Calculated properties

Pt2ZrO6 (P-31m) | r²SCAN | pressure coefficient of the band gap dE_g/dP 8.9 meV/GPa | computed dE_g/d ln V -1.87 eV | computed logarithmic volume derivative of the minimum direct bandgap -1.80 eV | incompressibility K 211 GPa
YZn₃As₃ (P6₃/mmc, No. 194) | r²SCAN | pressure coefficient of the band gap dE_g/dP -28.9 meV/GPa | computed dE_g/d ln V 2.10 eV | computed logarithmic volume derivative of the minimum direct bandgap -2.10 eV | incompressibility K 72.5 GPa
Mg₃Ni₃MnO₈ (R3̄m, No. 166) | r2SCAN+U | pressure coefficient of the band gap dE_g/dP -3.4 meV/GPa | computed dE_g/d ln V 0.57 eV | computed logarithmic volume derivative of the minimum direct bandgap 0.33 eV | logarithmic volume derivative of the magnetic moment 0.14 | incompressibility K 168 GPa
NiMnCr₂O₆ (R3, No. 146) | r2SCAN+U | pressure coefficient of the band gap dE_g/dP 8.6 meV/GPa | computed dE_g/d ln V -1.91 eV | computed logarithmic volume derivative of the minimum direct bandgap -1.71 eV | logarithmic volume derivative of the magnetic moment 0.38 | incompressibility K 224 GPa
C₁₄H₈Se₂ (P2₁/c, No. 14) | r2SCAN+rVV10 | pressure coefficient of the band gap dE_g/dP -46.4 meV/GPa | computed dE_g/d ln V 0.50 eV | computed logarithmic volume derivative of the minimum direct bandgap 0.50 eV | incompressibility K 10.7 GPa
BaTe₂O₆ (Cmcm, No. 63) | r²SCAN | pressure coefficient of the band gap dE_g/dP 32.3 meV/GPa | computed dE_g/d ln V -2.53 eV | computed logarithmic volume derivative of the minimum direct bandgap -0.50 eV | incompressibility K 78.2 GPa; vs observed: bulk modulus 88 GPa (synchrotron X-ray diffraction in a diamond-anvil cell)
Sr₄RuO₆ (R3̄c, No. 167) | r²SCAN | pressure coefficient of the band gap dE_g/dP -8.4 meV/GPa | computed dE_g/d ln V 0.88 eV | computed logarithmic volume derivative of the minimum direct bandgap 0.88 eV | logarithmic volume derivative of the magnetic moment 0.11 | incompressibility K 105 GPa
Y₄(Te₄O₁₀)(SO₄)₄ (P1̄, No. 2) | r²SCAN | pressure coefficient of the band gap dE_g/dP -128 meV/GPa | computed dE_g/d ln V 2.67 eV | computed logarithmic volume derivative of the minimum direct bandgap 2.65 eV | incompressibility K 21.0 GPa
Cs₂Li₂GeO₄ (P1̄, No. 2) | r²SCAN | pressure coefficient of the band gap dE_g/dP 143 meV/GPa | computed dE_g/d ln V -5.18 eV | computed logarithmic volume derivative of the minimum direct bandgap -4.96 eV | incompressibility K 36.3 GPa
SrGeO₂S (Cmcm, No. 63) | r²SCAN | pressure coefficient of the band gap dE_g/dP 62.1 meV/GPa | computed dE_g/d ln V -3.39 eV | computed logarithmic volume derivative of the minimum direct bandgap -3.39 eV | incompressibility K 54.6 GPa
BaLa2TiN4 (Cmcm) | r²SCAN | pressure coefficient of the band gap dE_g/dP -20.9 meV/GPa | computed dE_g/d ln V 2.20 eV | computed logarithmic volume derivative of the minimum direct bandgap 2.13 eV | incompressibility K 105 GPa
AgCuAl₂Te₄ (I4̄2m, No. 121) | r2SCAN+rVV10 | pressure coefficient of the band gap dE_g/dP 67.2 meV/GPa | computed dE_g/d ln V -3.71 eV | computed logarithmic volume derivative of the minimum direct bandgap -3.71 eV | incompressibility K 55.2 GPa
MgFeSiO₄ (Pnma, No. 62) | r2SCAN+U | pressure coefficient of the band gap dE_g/dP 6.4 meV/GPa | computed dE_g/d ln V -0.86 eV | computed logarithmic volume derivative of the minimum direct bandgap -0.79 eV | logarithmic volume derivative of the magnetic moment 0.06 | incompressibility K 135 GPa
C₇H₁₆NPSi (P2₁/m, No. 11) | r2SCAN+rVV10 | pressure coefficient of the band gap dE_g/dP -74.8 meV/GPa | computed dE_g/d ln V 0.60 eV | computed logarithmic volume derivative of the minimum direct bandgap 0.47 eV | incompressibility K 8.0 GPa
KRe2O4F7 (P2/c) | r2SCAN+rVV10 | pressure coefficient of the band gap dE_g/dP -33.3 meV/GPa | computed dE_g/d ln V 0.73 eV | computed logarithmic volume derivative of the minimum direct bandgap 0.73 eV | incompressibility K 21.8 GPa
ordered Mg₀.₅Cd₀.₂₅Zn₀.₂₅Se (I4̄2m, No. 121) | r2SCAN+rVV10 | pressure coefficient of the band gap dE_g/dP 66.0 meV/GPa | computed dE_g/d ln V -3.65 eV | computed logarithmic volume derivative of the minimum direct bandgap -3.65 eV | incompressibility K 55.3 GPa
silver dicyanamide (Pnma, No. 62) | r2SCAN+rVV10 | pressure coefficient of the band gap dE_g/dP -105 meV/GPa | computed dE_g/d ln V 2.12 eV | computed logarithmic volume derivative of the minimum direct bandgap 1.87 eV | incompressibility K 20.2 GPa
Ti₅O₈ (P1, No. 1) | r2SCAN+U | pressure coefficient of the band gap dE_g/dP -13.8 meV/GPa | computed dE_g/d ln V 2.51 eV | logarithmic volume derivative of the magnetic moment 0.34 | incompressibility K 182 GPa
PbCdF₆ (R3̄, No. 148) | r²SCAN | pressure coefficient of the band gap dE_g/dP 25.5 meV/GPa | computed dE_g/d ln V -0.41 eV | computed logarithmic volume derivative of the minimum direct bandgap -0.41 eV | incompressibility K 16.0 GPa
Gd3Bi5O12 (I-43m) | r²SCAN | pressure coefficient of the band gap dE_g/dP -27.5 meV/GPa | computed dE_g/d ln V 1.83 eV | computed logarithmic volume derivative of the minimum direct bandgap 1.79 eV | logarithmic volume derivative of the magnetic moment 0.01 | incompressibility K 66.5 GPa
Zn₂CrTa₂O₈ (P1̄, No. 2) | r2SCAN+U | pressure coefficient of the band gap dE_g/dP -77.1 meV/GPa | computed dE_g/d ln V 9.21 eV | computed logarithmic volume derivative of the minimum direct bandgap 9.07 eV | logarithmic volume derivative of the magnetic moment 0.23 | incompressibility K 119 GPa
LaYO₂Te (I4mm, No. 107) | r²SCAN | pressure coefficient of the band gap dE_g/dP 26.5 meV/GPa | computed dE_g/d ln V -2.05 eV | incompressibility K 77.3 GPa
Ba₄Tb₂Cd₃S₁₀ (Cmc2₁, No. 36) | r2SCAN+rVV10 (remark: 4f levels left out) | pressure coefficient of the band gap dE_g/dP -69.1 meV/GPa | computed dE_g/d ln V 3.59 eV | computed logarithmic volume derivative of the minimum direct bandgap 2.25 eV | incompressibility K 52.0 GPa
C₁₃H₉BCl₃N (P1̄, No. 2) | r2SCAN+rVV10 | pressure coefficient of the band gap dE_g/dP -131 meV/GPa | computed dE_g/d ln V 1.61 eV | computed logarithmic volume derivative of the minimum direct bandgap 1.61 eV | incompressibility K 12.4 GPa